First-principles data

hexagonal Ba4Ta2O9 (space group No. 189); r²SCANh; calculated band gap 4.79 eV
rhombohedral Ti2AsTe2 (space group No. 166); r²SCAN; calculated band gap 0.00 eV
Y3GaS6 (space group Cmc21); HSE06; calculated band gap 3.09 eV [experimental value: band gap = 2.88 eV (powder, optical absorption edge)]
monoclinic Cu3HfTe4 (space group No. 11); rev-vdW-DF2; calculated band gap 0.00 eV
rhombohedral HgCdSeS (space group No. 160); G0W0 with spin-orbit coupling; calculated band gap 0.49 eV
orthorhombic Ga2SnO4 (space group No. 40); TASK; calculated band gap 4.56 eV
hexagonal Mg2IrIn (space group No. 194); r²SCAN; calculated band gap 0.00 eV
chalcopyrite Ga2AsP (space group No. 122); HSE06+D3; calculated band gap 2.05 eV [experimental value: Ga2AsP (alloy, F-43m): band gap = 2.0 eV (300 K)]
tetragonal RbBa4Sb3O (space group No. 140); r²SCAN; calculated band gap 1.21 eV
cubic La3CdO (space group No. 221); r²SCAN; calculated band gap 0.00 eV
Ag2HgSiSe3S (space group Pmn21); r²SCAN+rVV10; calculated band gap 0.61 eV
Zn2GeSiP4 (space group I-4), start: r²SCAN; GW (G0W0 from r²SCAN); calculated band gap 2.06 eV
monoclinic Ti(SeO3)2 (space group No. 14); HSE06; calculated band gap 4.03 eV
rhombohedral Li7BiO6 (space group No. 146); r²SCANh; calculated band gap 3.71 eV
cubic antimony trioxide (Sb2O3) (space group No. 227); HSE06+D3; calculated band gap 4.06 eV [experimental value: band gap = 4.2 eV (senarmontite)]
LaRhGa2 (space group Cmmm); r²SCAN; calculated band gap 0.00 eV
beta-PbO (space group Pbcm); HSE06+D3; calculated band gap 2.94 eV [experimental value: band gap = 2.7 eV (at an unstated temperature)]
orthorhombic InTe2 (space group No. 63); r²SCAN+rVV10; calculated band gap 0.00 eV
rhombohedral InAsTe3 (space group No. 160); HSE06; calculated band gap 1.00 eV
orthorhombic Sr2Ni3 (space group No. 64); r²SCAN; calculated band gap 0.00 eV
Ag2ZnGeTe4 (space group I-4), start: r²SCAN; GW (G0W0 from r²SCAN); calculated band gap 0.85 eV
monoclinic BiTeO4 (space group No. 9); HSE06; calculated band gap 3.81 eV
monoclinic Al5Sb3Te3 (space group No. 8); HSE06; calculated band gap 1.23 eV
rhombohedral Y9AlGe3S21 (space group No. 146); TASK; calculated band gap 2.98 eV